PBEsol gives GaNbSi2 (P21) a cell volume per atom of 15.0 Å^3/atom.

r2SCAN predicts that BaPbTi2O6 (I4mm) has a cell volume per atom of 13.0 Å^3/atom.

PET-OMat-S (machine-learned potential) gives TiGeSi (Fdd2) a cell volume per atom of 15.2 Å^3/atom.

PET-OMat-S (machine-learned potential) predicts that ScAlN$_2$ (No. 141) has a cell volume per atom of 10.1 Å^3/atom.

MACE-MPA-0 (machine-learned potential) predicts that Ti5Pd3Si8 (Pm) has a cell volume per atom of 14.7 Å^3/atom.

r2SCAN predicts that TaNbV2O10 (Pm) has a cell volume per atom of 15.2 Å^3/atom.

PBEsol predicts that vacancy-ordered double perovskite Rb2SnCl6 (Fm-3m) has a cell volume per atom of 28.3 Å^3/atom. As measured, it has a volume of 28.94 Å³/atom (diffraction).

PET-MAD-S 1.6 (machine-learned potential) gives orthorhombic platinum silicide a cell volume per atom of 15.2 Å^3/atom. Experiment gives PtSi (Pnma) a volume of 14.95 Å³/atom (diffraction).

r2SCAN+rVV10 predicts that Pr₂TiAlO₆ (R3̄) (remark: doubtful: the cell isn't fully relaxed) has a cell volume per atom of 11.2 Å^3/atom.

SevenNet-l3i5 (machine-learned potential) predicts that Au$_3$Zn (No. 221) has a cell volume per atom of 17.2 Å^3/atom. Measurements on Au3Zn (Cmce) find a volume of 16.26 Å³/atom (diffraction).

SCAN predicts that InGa$_2$Al$_3$P$_2$N$_4$ (No. 8) has a cell volume per atom of 14.4 Å^3/atom.

MACE-MPA-0 (machine-learned potential) predicts that Cs$_2$AgInBr$_2$Cl$_4$ (No. 139) has a cell volume per atom of 32.5 Å^3/atom.

PET-MAD-S 1.6 (machine-learned potential) predicts that matlockite-type BaFI (No. 129) has a cell volume per atom of 29.2 Å^3/atom. As measured, BaFI (P4/nmm) has a volume of 28.74 Å³/atom (diffraction).

MACE-MPA-0 (machine-learned potential) gives Zr$_5$AsSb$_3$ (No. 193) a cell volume per atom of 21.4 Å^3/atom.

r2SCAN predicts that Mg$_2$Zn$_4$S$_3$Te$_3$ (No. 8) has a cell volume per atom of 25.2 Å^3/atom.

PBEsol gives ZrTiSi$_2$ (No. 11) a cell volume per atom of 16.0 Å^3/atom.

PBEsol gives IrPtSi2 (Pmc21) a cell volume per atom of 14.5 Å^3/atom.

MACE-MPA-0 (machine-learned potential) predicts that MgCdO2 (P4/mmm) has a cell volume per atom of 12.0 Å^3/atom.

PBE+D3(BJ) predicts that InGaSeTe (No. 6) has a cell volume per atom of 29.4 Å^3/atom.

r2SCAN predicts that InGaAl2N4 (Cm) has a cell volume per atom of 11.9 Å^3/atom.

PBEsol gives SnGeSi$_2$O$_8$ (No. 71) a cell volume per atom of 9.3 Å^3/atom.

PBE+D3(BJ) gives Ge5Sn2C5 (Pm) a cell volume per atom of 16.3 Å^3/atom.

PBE+D3(BJ) predicts that PbSnO$_2$ (No. 129) has a cell volume per atom of 18.9 Å^3/atom.

PBEsol gives chalcopyrite magnesium germanium phosphide a cell volume per atom of 21.9 Å^3/atom.